tetragonal KSe₄S₄ [#82] by LDA → computed band gap 0.0 eV
orthorhombic Ba₄SeS₂Te [#47], uniaxial [001] strain of +1.5% by r²SCAN+D3(BJ)-ATM → energy difference ΔE with respect to the unstrained lattice 1.259 meV/atom, axial stress under uniaxial loading (tensile positive) 0.741 GPa
zinc-blende AlN by HSE06 → computed minimum direct energy gap 5.576 eV; vs measured: AlN (F-43m): smallest direct gap 5.93 eV (film, spectroscopic ellipsometry)
BaCa2SrNb2O9 [P-3m1] by EV93 (remark: doubtful) → harmonic mean of the directional hole effective masses 2.108 m_0
cubic La₆LuScO₂ [#225] by PBEsol (remark: without LO-TO splitting) → highest Γ-point phonon frequency 338 1/cm
tetragonal MgHg₄Se₄Te [#119], under biaxial strain of +2.4% in the (001) plane by PBEsol → computed band gap 0.0 eV
K2La2SSe3 [P3m1] by HSE06 → atomic volume 32 Å³ per atom
monoclinic InGa₃NAs₃ [#6], under biaxial strain of +3% in the (010) plane by r2SCAN → atomic volume 22 Å³ per atom